Task: estimate the PBE+U result for YAgMn3O8 (P3m1).
Answer: formation energy per atom -1.96 eV per atom

In the lab, LaCrSb3 (Pbcm) shows an ordered moment of 1.91 μB (single crystal, for Cr, 10 K, neutron diffraction).
Task: estimate the DFT-LDA result for LaCrSb$_{3}$ (Pbcm).
Answer: DOS within ~0.4 eV of E$_{F}$ 0.589 states/eV per atom, DOS spin polarization near E$_{F}$ 16.98 % and largest local magnetic moment (spin contribution) 2.276 Bohr magnetons

Q: What does WC give for Sr$_{2}$Hg$_{4}$CdSn (R$\bar{3}$m)?
A: The DOS within ~0.2 eV of E$_{F}$ is 0.493 states/eV per atom.

Task: estimate the DFT (PBE) result for Rh$_{3}$Te$_{8}$ (R$\bar{3}$) (uniaxially strained by -0.75% along [1$\bar{1}$00]).
Answer: DOS within ~0.4 eV of E$_{F}$ 0.338 states/eV per atom

Task: estimate the DFT (PBEsol) result for Ga2B3P5 (Imm2) (-1.2% uniaxial strain along [001]) (remark: doubtful).
Answer: hole eff. mass (directional harmonic avg.) 0.272 m₀

Experimentally, BN (zinc blende (cubic), F-43m) at ambient pressure has a highest zone-centre phonon of 1056 cm⁻¹ (Raman scattering).
Task: estimate the DFT (PBE) result for cubic BN (under an applied pressure of 4.5 GPa) (remark: without LO-TO splitting).
Answer: highest Γ-point phonon frequency 1042 cm-1

Task: estimate the PBE+D4 result for NaAlTe$_{2}$ (I4/mcm).
Answer: electron band mass 0.28 m₀

Q: What does LAK give for Sc$_{2}$TaNbO$_{8}$ (C2) (remark: doubtful: it includes the strain energy of another functional's geometry)?
A: The formation energy per atom is -3.43 eV per atom.

Task: estimate the PET-OMAD-S (machine-learned potential) result for Ti2GaSi (P63/mmc).
Answer: lowest zone-center optical phonon frequency (negative if imaginary) 86.74 cm-1

Task: estimate the rVV10 result for In4S3Te3 (C2/m) (+1% biaxial strain in the (100) plane).
Answer: DOS within ~0.2 eV of E$_{F}$ 0.210 states/eV per atom, energy difference ΔE with respect to the unstrained lattice 1.283 meV/atom and mean in-plane normal stress in the tension-positive convention 0.644 GPa

Q: What does DFT (PBE) give for Pt3PdSi4 (Pm)?
A: The formation energy per atom is -0.61 eV per atom.

Q: What does rSCAN give for FePdNiPt (P4/mmm)?
A: The DOS within ~0.2 eV of E$_{F}$ is 0.628 states/eV per atom, the DOS spin polarization near E$_{F}$ is -53.71 % and the largest local magnetic moment (spin contribution) is 3.362 Bohr magnetons.

Q: What does PBE+U give for MgAg$_{5}$VO$_{6}$ (P$\bar{3}$1c)?
A: The average volume per atom is 13.1 Å^3/atom.

Q: What does SevenNet-0 (machine-learned potential) give for brookite TiO$_{2}$ ((100) in-plane biaxial strain of +3%)?
A: The energy difference ΔE with respect to the unstrained lattice is 14.41 meV/atom and the mean in-plane normal stress in the tension-positive convention is 6.772 GPa.

Q: What does DFT (PBE) give for BaTiO$_{3}$ (Amm2) ((100) in-plane biaxial strain of +1.2%)?
A: The longest Ti bond length in the first coordination shell is 1.992 Å and the ε$_{⊥}$ (normal to the (100) plane) is -0.822 %.

Q: What does DFT (PBEsol) give for BaAl$_{2}$ZrO$_{6}$ (R32)?
A: The average volume per atom is 10.8 Å^3/atom.

Task: estimate the PBE0 result for LaYO$_{3}$ (P3m1).
Answer: calculated E$_{g}$^dir 6.733 eV

Task: estimate the DFT (PBEsol) result for Ni$_{2}$AuSn (Cmcm) (uniaxially strained by +1.2% along [100]).
Answer: DOS within ~0.2 eV of E$_{F}$ 0.534 states/eV per atom, energy difference ΔE with respect to the unstrained lattice 0.161 meV/atom and uniaxial stress (+ tensile, − compressive) 0.478 GPa

Task: estimate the DFT (PBEsol) result for Sn$_{7}$Ge$_{3}$Si$_{6}$ (Pm) ((010) in-plane biaxial strain of -1.5%).
Answer: DOS within ~0.4 eV of E$_{F}$ 0.159 states/eV per atom, energy difference ΔE with respect to the unstrained lattice 4.094 meV/atom and mean in-plane normal stress in the tension-positive convention -1.627 GPa

Q: What does DFT (PBE) give for KBiTi2O6 (Fm-3m)?
A: The electron band mass is 0.29 m₀.

Q: What does DFT (PBEsol) give for HfMoSi (Pnma)?
A: The average volume per atom is 16.2 Å^3/atom.

Task: estimate the DFT (PBEsol) result for Ru$_{2}$Pb$_{3}$ (P$\bar{4}$c2).
Answer: formation energy per atom 0.29 eV per atom

Task: estimate the DFT (PBEsol) result for Al$_{2}$PSb (R3m) (under an applied pressure of 8 GPa) (remark: without LO-TO splitting).
Answer: highest Γ-point phonon frequency 464 cm-1

Task: estimate the MACE-MPA-0 (machine-learned potential) result for MnNiS$_{2}$ (Imma).
Answer: average volume per atom 14.8 Å^3/atom

Q: What does DFT (PBE) give for D022-TiGa$_{3}$?
A: The lowest zone-center optical phonon frequency (negative if imaginary) is 105.5 cm-1.

Task: estimate the DFT (PBE) result for the ruthenium platinum iridium silicide RuPtIr₂Si₈ (P2/m) (at 2.5 GPa).
Answer: average volume per atom 15.4 Å^3/atom

Experiment gives unstrained BeTe (F-43m) a band gap of 2.8 eV (indirect).
Q: What does GW (G0W0 from PBEsol) give for wurtzite BeTe (P63mc) (+1.5% biaxial strain in the (0001) plane, other dimensions held)?
A: The calculated band gap is 3.04 eV.

Q: What does PET-OMAD-S (machine-learned potential) give for GaAl$_{3}$O$_{6}$ (R3) (uniaxially strained by +2% along [11$\bar{2}$0])?
A: The average volume per atom is 8.9 Å^3/atom.

Q: What does r2SCAN meta-GGA give for Si$_{4}$GeC$_{3}$ (P$\bar{4}$3m) (uniaxially strained by +1% along [111])?
A: The average volume per atom is 12.8 Å^3/atom.

Q: What does DFT (PBE) give for Ru$_{5}$Pt$_{3}$Ag$_{2}$ (Cmmm) (under uniaxial strain of +3% in the [100] direction, other dimensions fixed)?
A: The mean nearest-neighbour distance is 2.732 Å, the min. Pt–1NN distance is 2.717 Å and the longest Pt bond length in the first coordination shell is 2.827 Å.

Experiment gives PdPb2 (I4/mcm) a = 6.849, c = 5.833 Å (CuAl2 type, X-ray diffraction).
Task: estimate the DFT (PBEsol) result for PdPb$_{2}$ (I4/mcm).
Answer: unit-cell parameter a 6.875 Å, c-axis lattice parameter 5.813 Å, density 12.59 g/cm³ and mean nearest-neighbour distance 2.940 Å

Q: What does DFT-LDA give for a 2D form of VS$_{2}$ (uniaxial strain of -1.5% parallel to the shortest primitive vector)?
A: The DOS within ~0.2 eV of E$_{F}$ is 0.943 states/eV per atom and the largest local magnetic moment (spin contribution) is 0.000 Bohr magnetons.